At the r²SCAN level, ThCr2Si2-type BaPd2As2 (space group I4/mmm) (no spin) shows a computed band gap of 0.0 eV. Measurements on BaPd2As2 (I4/mmm) find a band gap of 0 eV (a metal, no gap).
According to r²SCAN, Au5MgMnZn3 (11-20) (space group R3m) has an Ead of H using r²SCAN of 0.04 eV, a CO adsorption energy (r2SCAN) of -0.70 eV and an atomic hydrogen adsorption energy minus CO adsorption energy from the r²SCAN meta-GGA of 0.75 eV.
According to GGA-PBE, La2Ir (space group I4/mcm) has a cell volume per atom of 28 Å3/atom.
At the GGA-PBEsol level, Si5Ge3 on GaAs at −1.2% strain, cation first shows a strain magnitude in the barrier of 1.23 %.
According to r²SCAN, sodalite-type Mg4N12P6S has a cell volume per atom of 12 Å3/atom. In experiments on it, the volume is 12.37 Å³/atom (diffraction).
According to VASP (PBEsol with hybrid band edges), ZnTe:As (N_As = 10^17.4 cm⁻³, T_growth = 420 °C, anion share = 0.2) (remark: in holes, at the solubility limit) has a log10 of the doping limit per cubic centimeter of 17.66.
At the ΔSCF with r2SCAN (spin-purified singlet) level, hBN with C on B(0,0) N(-1,-2) shows a photon energy of the ZPL of 2.557 eV.
At the r²SCAN level, NiS6Ta3 (space group P6_322) shows a maximum atomic magnetic moment μ_max of 1.19 Bohr magnetons, a magnetisation μ0M of 0.00 T, an unsigned degree of spin polarisation at EF of 0.0 % and a FM stabilisation energy against the most favourable competing order of -14 meV per magnetic atom.
According to r2SCAN+rVV10, calcium hexafluoroplatinate (CaPtF6) (space group P-31c) has a formation energy of -2.6 eV/atom.
At the r²SCAN level, AsSeU (space group P4/nmm) shows a formation energy of -1.3 eV/atom.
According to HSE, F2S2Zn3 (space group Cm) has a computed band gap of 3.5 eV.
At the r²SCAN level, GaO3Sc (space group P6_3/mmc) (remark: without LO-TO splitting) shows a highest optical phonon frequency at Γ of 692 cm⁻¹.